formula & symmetry & system & expt. & method & result \\
\hline
double perovskite barium manganese tungstate & - & - & ordered moment 4.5 μB (cubic double perovskite, for Mn, 2 K, neutron powder diffraction) & r²SCANh & maximum local moment m$_{max}$ 4.23 μB; net magnetization 0.00 T; energy advantage of parallel spin alignment over the best alternative arrangement -11 meV per magnetic atom \\
orthorhombic Cs$_{12}$FeIr$_3$F$_{28}$ & Immm, no. 71 & - & - & r²SCAN & incompressibility 22 GPa \\
MgGa2Te4 & I-4 & (102) surface & - & r²SCAN+rVV10 & surface energy 0.51 J m⁻² \\
tetragonal PbMg$_8$Be$_7$Te$_{16}$ & I$\bar{4}$, no. 82 & - & - & HSEsol & magnetic moment per atom 0.00 μB per atom \\